| formula | symmetry | case | theory | remark | result | experiment |
|---|---|---|---|---|---|---|
| LaCuTi2O6 | P4/mmm | - | PBE | doubtful | electron effective mass 0.65 m_0 | - |
| Co2VSi6 | P-3m1 | - | PET-OMat-S (machine-learned potential) | - | formation enthalpy -0.32 eV atom⁻¹ | - |
| Li2ZrTeO6 | R3 | - | LDA+SOC | - | V/N 10.4 Å³ per atom | volume = 10.70 Å³/atom (diffraction) |
| 4H-silicon carbide | P6_3mc | initial space group P63mc, form 1 | GW (G0W0@PBE) | - | calculated direct gap Eg,dir 4.288 eV | SiC (cubic, F-43m): smallest direct gap = 6.0 eV (300 K) |
| rock-salt KBr | Fm-3m | at 1 GPa | r2SCAN | - | V/N 34.2 Å³ per atom | KBr (Fm-3m) at ambient pressure: volume = 35.94 Å³/atom (diffraction) |
| H7 Na5 O18 Se4 | P-1 | - | HSE06@PBE | - | calculated direct gap Eg,dir 5.649 eV | - |
| W2Mo2Se7Te | Pm | - | GFN1-xTB (tight binding) | - | V/N 19.4 Å³ per atom | - |
| CsNiVF6 | Imma | - | PBE+U | - | max. atomic spin moment ms 1.890 Bohr magnetons | - |
| zirconium(IV) sulfide (ZrS2) | Pca2_1 | - | PBEsol | - | crystallographic density Dx 4.427 g/cm^3; mean nearest-neighbor separation 2.513 Å; unit-cell parameter a 6.374 Å; lattice parameter b 6.012 Å; lattice parameter c 6.082 Å; average S-site bond length (first coordination sphere) 2.603 Å | ZrS2 (phase not stated): density = 3.87 g/cm³ (hexagonal) |
| titanium monosilicide (TiSi) | Cmmm | +2% [100] uniaxial strain, lateral dimensions fixed | LDA | without LO-TO splitting | highest-frequency Γ mode without LO–TO splitting 359 cm-1 | - |
| Pt | Fm-3m | - | GFN1-xTB (tight binding) | - | V/N 17.3 Å³ per atom | volume = 15.09 Å³/atom (diffraction) |
| Ge1 Mg1 O4 Sn2 | - | 2D form, uniaxial Δa/a0 = +0.8%, with a the shortest lattice vector | PBEsol | doubtful | electron effective mass 1.84 m_0 | - |
| HoRu2Sn2 | I4/mmm | - | PET-OMat-S (machine-learned potential) | - | formation enthalpy -0.19 eV atom⁻¹ | - |
| Au1 Cs2 Cu1 O2 | C2/m | - | PBEsol | - | hole conductivity effective mass (directional harmonic mean) 0.542 m_0; VRH shear modulus G 6.15 GPa; Young's modulus E in the Hill approximation 16.72 GPa; Poisson's ratio νH in the Hill approximation 0.358; polycrystalline longitudinal sound velocity 2.223 km s⁻¹ | - |
| GeScInTe4 | R3m | - | LDA | without LO-TO splitting | highest-frequency Γ mode without LO–TO splitting 243 cm-1 | - |
| Co3 Fe1 Hf1 Ni3 | P4mm | - | PBEsol | - | magnetic moment per atom 0.97 μ_B/atom | - |
| Ga4Te2SeS | P3m1 | +2.4% biaxial strain in the (0001) plane | r2SCAN+D3(BJ) | - | calculated E_gap 0.21 eV | - |
| Sn3Si5 | P-43m | - | GFN1-xTB (tight binding) | - | empirical-model Hv 3.836 GPa; polycrystalline longitudinal sound velocity 5.142 km s⁻¹; polycrystalline transverse sound velocity 2.511 km s⁻¹; θD from elastic constants 285.0 K | - |
| Al1 As4 Sb3 | Pmm2 | - | LDA | - | formation enthalpy -0.02 eV atom⁻¹ | - |
| Cd1 Cr1 Se2 | R3m | [11-20] axis strained uniaxially by +2% | SevenNet-0 (machine-learned potential) | - | V/N 27.2 Å³ per atom | - |
| niobium arsenide (NbAs) | I4_1md | (110)-plane biaxial strain: -2% | PBEsol | - | E(ε) − E(0) 19.54 meV/atom; mean in-plane stress σ∥ (positive = tensile) -9.173 GPa | - |
| Zr2Ni | I4/mcm | at 6 GPa | PET-OMAD-S (machine-learned potential) | without LO-TO splitting | highest-frequency Γ mode without LO–TO splitting 258 cm-1 | - |
| Cd1 Te2 Zn1 | P3m1 | - | SevenNet-l3i5 (machine-learned potential) | - | wavenumber of the lowest-lying optical phonon at the Brillouin zone centre (negative if imaginary) 32.65 cm-1 | - |
| H4 N2 S1 Zn1 | P2_1 | - | HSE06@PBE | - | calculated E_gap 4.42 eV | - |